DFT results

In experiments on MnZn (Pm-3m), the volume is 14.47 Å³/atom (diffraction).
Q: What does PBEsol give for MnZn in #221?
A: The volume is 12.7 Å³/atom.

Q: What does PBE give for BaSnZr₂O₆ in #38?
A: The volume is 15.1 Å³/atom.

Q: What does LDA give for Ge₅Si₉ in #160 (+0.75% strain applied along the [0001] axis)?
A: The volume is 20.9 Å³/atom.

Experiment gives unstrained ZnSe (P63mc) a volume of 22.39 Å³/atom (diffraction).
Q: What does PET-OMAD-S (machine-learned potential) give for wurtzite zinc selenide in #186 (+1% strain applied along the [0001] axis)?
A: The volume is 22.5 Å³/atom.

Q: What does PBE+D3 give for Al₄Sb₃P in #215 (+3% strain applied along the [111] axis)?
A: The volume is 27.5 Å³/atom.

Task: estimate the optB88-vdW result for In₃PAsSb in #8 (biaxial ε_∥ = +0.75%, (001) plane).
Answer: volume 31.3 Å³/atom

Task: estimate the PBE result for WVN₂ in #194.
Answer: volume 9.4 Å³/atom

In the lab, CdSe (P63mc) shows a volume of 28.05 Å³/atom (diffraction).
Task: estimate the Stillinger-Weber (force field) result for cadmoselite (cadmium selenide).
Answer: volume 27.7 Å³/atom

Q: What does PBEsol give for ZrNbB₄ in #191?
A: The volume is 9.6 Å³/atom.

Q: What does WC give for InGa₅As₃Bi₃ in #156?
A: The volume is 28.5 Å³/atom.

Task: estimate the MACE-MPA-0 (machine-learned potential) result for SnSiGe₂ in #160 (biaxial ε_∥ = +1.6%, (0001) plane).
Answer: volume 25.8 Å³/atom

Task: estimate the PBE result for MnGaGe in #129 (biaxial ε_∥ = +0.5%, (100) plane).
Answer: volume 15.3 Å³/atom

Task: estimate the SevenNet-0 (machine-learned potential) result for Sr2RuNbO6 in C2/m.
Answer: volume 13.0 Å³/atom

Task: estimate the PET-OMat-S (machine-learned potential) result for Au₃Se₂ in #99.
Answer: volume 22.1 Å³/atom

Q: What does r²SCAN+SOC give for BaSrHfSnO₆ in #47 (-0.8% strain applied along the [010] axis)?
A: The volume is 13.9 Å³/atom.

Q: What does LDA give for Sn₃CGe₂ in #156?
A: The volume is 23.0 Å³/atom.

When GaN (P63mc) is measured, the volume is 11.52 Å³/atom (diffraction).
Task: estimate the PET-OMat-S (machine-learned potential) result for zincblende gallium nitride in #216.
Answer: volume 11.8 Å³/atom

Task: estimate the rev-vdW-DF2 result for TiV4Si3 in I4/mcm.
Answer: volume 13.3 Å³/atom

Experiment gives Co (Fm-3m) a volume of 11.13 Å³/atom (diffraction).
Q: What does PBE give for fcc cobalt?
A: The volume is 10.9 Å³/atom.

Q: What does PBEsol give for NbOF2 in P4/mmm?
A: The volume is 15.8 Å³/atom.

Q: What does PET-OMat-S (machine-learned potential) give for Sn₃C₂Ge in #156?
A: The volume is 20.3 Å³/atom.

Task: estimate the LDA result for InAgO in #67 (remark: doubtful: it relaxed to a cell whose proportions differ from the given one's by over 8%).
Answer: volume 16.9 Å³/atom

Task: estimate the PBE+D3(BJ) result for CdZnO₂ in #26 (biaxial ε_∥ = +1.5%, (010) plane).
Answer: volume 14.3 Å³/atom

Task: estimate the SevenNet-0 (machine-learned potential) result for NbSiC₂ in #186 (remark: doubtful: it relaxed to a cell whose proportions differ from the given one's by over 8%).
Answer: volume 12.1 Å³/atom

Q: What does PBE+U give for CdFeNbO₅ in #15?
A: The volume is 13.7 Å³/atom.

In the lab, unstrained CuRhO2 (R-3m) shows a volume of 11.71 Å³/atom (diffraction).
Q: What does r2SCAN give for delafossite CuRhO₂ (+1.6% strain applied along the [11̄00] axis)?
A: The volume is 11.8 Å³/atom.

In the lab, unstrained CsF (Fm-3m) shows a volume of 27.11 Å³/atom (diffraction).
Task: estimate the MACE-MPA-0 (machine-learned potential) result for rocksalt cesium fluoride in #225 (biaxial ε_∥ = +1%, (001) plane).
Answer: volume 28.6 Å³/atom

In the lab, PbF2 (Fm-3m) shows a volume of 18.02 Å³/atom (diffraction).
Q: What does r²SCAN+rVV10 give for beta-lead fluoride?
A: The volume is 17.1 Å³/atom.

Q: What does MS2 give for Ti₅C₂N₃ in #166?
A: The volume is 9.7 Å³/atom.

Experiment gives unstrained HfN (Fm-3m) a volume of 11.53 Å³/atom (diffraction).
Task: estimate the PET-OMat-S (machine-learned potential) result for HfN in P63/mmc (+0.5% biaxial strain in the (0001) plane).
Answer: volume 11.8 Å³/atom

Q: What does PBE+D3(BJ) give for SrSn3 in Pm-3m?
A: The volume is 28.3 Å³/atom.

Q: What does PBEsol give for RuPt₂Ni in #123 (-3.6% strain applied along the [110] axis)?
A: The volume is 13.3 Å³/atom.